crystal; space group; theory; calculated band gap [eV]; observed
LiAlSe2; I-42d; hybrid DFT (HSE06); 3.97; LiAlSe2 (Pna21): band gap = 3.6 eV (powder, optical band gap)
Ca6Ni2Si; P-3m1; DFT (r2SCAN); 0.00; -